| Compound | Space group | Case | Theory | Remark | Result | expt. |
|---|---|---|---|---|---|---|
| orthorhombic lanthanum dititanate | Cmc2<sub>1</sub> | (010) slab | r2SCAN | - | surface energy 0.67 J/m2 | - |
| La<sub>3</sub>In<sub>5</sub>O<sub>12</sub> | Ia-3d | - | r²SCAN, Reuss's bound at 300 K | - | Reuss bulk modulus at 300 K by r2SCAN 125.9 GPa | - |
| Ca<sub>3</sub>PI<sub>3</sub> | I4<sub>1</sub>32 | - | r2SCAN | - | density 3.72 g/cm³; energy above competing phases -17 meV/atom; cohesive energy 3.67 eV/atom | - |
| Ca3VN3 | Cmcm | - | r2SCAN | - | density 3.20 g/cm³; energy above competing phases -38 meV/atom; cohesive energy 4.88 eV/atom | - |
| NdMn<sub>4</sub>Si<sub>2</sub> | Cmmm | - | r2SCAN | - | density 5.77 g/cm³; energy above competing phases 28 meV/atom; states at Fermi level 0.60 per eV per atom | - |
| ZnHf<sub>6</sub>N<sub>3</sub> | P2<sub>1</sub>/m | (20-1) slab | r2SCAN | - | work function 4.16 eV | - |
| beta-DyAl<sub>3</sub> | - | - | PBEsol | - | bulk modulus 82 GPa | - |
| Ba4VN4 | P-1 | neutral N vacancy | r2SCAN | - | change of the net moment by a vacancy 1 μB | - |
| CaGd<sub>4</sub>O<sub>7</sub> | P-1 | - | a search for hops corrected in HSE06 (with a learned potential, which alone relaxed some or all structures) | - | migration barrier for interstitial Cu along the easiest path, by HSE06 0.779 eV | - |
| Th(NO<sub>3</sub>)<sub>2</sub>(OH)<sub>2</sub>·2H<sub>2</sub>O | C2/c | - | HSE06 | - | volume 10.1 Å³/atom | volume 9.71 Å³/atom (110 K, diffraction) |
| ScIrO<sub>4</sub> | P2<sub>1</sub>/c | interstitial magnesium atom | r2SCAN | - | volume that one added Mg atom takes up 8.9 Å³; change of the cell's net moment with one Mg atom added 1.93 μB | - |
| Li5Ga4 | P-3m1 | - | r²SCAN+rVV10 | - | volume 14.6 Å³/atom | - |
| Sc<sub>4</sub>AuGa<sub>3</sub> | P4/mmm | (214) slab | r²SCAN+rVV10 | - | work function 3.55 eV | - |
| Ca<sub>2</sub>MnTaO<sub>6</sub> | P2<sub>1</sub>/m | - | r²SCAN+U | - | formation energy -3.08 eV/atom | - |
| bixbyite indium oxide | - | - | HSE06 (on a learned potential's structures, which DFT didn't relax again where its forces were small, with any size correction from that potential's own relaxations, and in HSE06's lattice) | here with no correction for the supercell's size | migration barrier for interstitial Cu along the easiest path, by HSE06 0.27 eV | - |
| ReCd11As24 | C222 | (100) surface | r2SCAN | - | surface energy 0.54 J/m2 | - |
| IrAsSe | P2<sub>1</sub>3 | - | r2SCAN | - | electronic permittivity by r2SCAN 15.04 | - |
| Nb<sub>2</sub>SnB | P6<sub>3</sub>/mmc | - | r2SCAN | - | formation energy -0.48 eV/atom | - |
| Zr<sub>4</sub>ON | I4<sub>1</sub>md | - | r2SCAN | - | net magnetic moment 0.00 μB/atom | - |
| orthorhombic perovskite strontium zirconate | Pnma | - | G₀W₀@r²SCAN | - | calculated band gap by G0W0 5.90 eV | - |
| AgCuGeTe<sub>3</sub> | P2<sub>1</sub>/m | - | r²SCAN+rVV10 | - | volume 24.5 Å³/atom | - |
| Gd<sub>2</sub>Al<sub>3</sub> | R-3m | - | r2SCAN | - | volume 22.5 Å³/atom | - |
| Ac<sub>3</sub>Cu | Pnma | - | r2SCAN | - | calculated band gap 0.00 eV | - |
| Ti2ZnN | R-3m | - | r2SCAN | - | calculated band gap 0.00 eV | - |